Simulation summary

mercury thiogallate (Ama2, no. 40) | DFT-r2SCAN | volume: 23 Å³ per atom [measured: HgGa2S4 (I-4): volume 22.21 Å³/atom (diffraction)]
Ca3In (Fm-3m, no. 225), biaxial ε∥ = +1.5%, (111) plane | DFT-PBE | volume: 34 Å³ per atom
HfV4C3 (P6_3/mmc, no. 194), external pressure of 2.5 GPa | PET-MAD-S 1.6 (machine-learned potential) | volume: 11 Å³ per atom
sodium bismuth sulfide (R-3m, no. 166) | PET-MAD-S 1.6 (machine-learned potential) | volume: 24 Å³ per atom
Cd3S2Te (C2/m) | DFT-PBEsol | volume: 22 Å³ per atom
Li6SbBi (R-3m, no. 166), biaxial ε∥ = +0.5%, (0001) plane | SCAN | volume: 18 Å³ per atom
LiCo2Sn (Fm-3m, no. 225) | MACE-MPA-0 (machine-learned potential) | volume: 13 Å³ per atom
Sr3MgNi4O8 (Pmmm) | PBE+U | volume: 13 Å³ per atom
stannite Cu2HgSnSe4 (I-42m, no. 121) | MACE-MPA-0+D3(BJ) (machine-learned potential) | volume: 24 Å³ per atom [measured: volume 24.25 Å³/atom (diffraction)]
W3Mo5 (C2/m) | EAM (force field) | volume: 16 Å³ per atom
orthorhombic chromium vanadate | DFT-PBE | volume: 12 Å³ per atom [measured: volume 11.38 Å³/atom (diffraction)]
K2NiF4-type Ba2ZrS4, biaxial ε∥ = -1%, (001) plane | DFT-PBEsol | volume: 27 Å³ per atom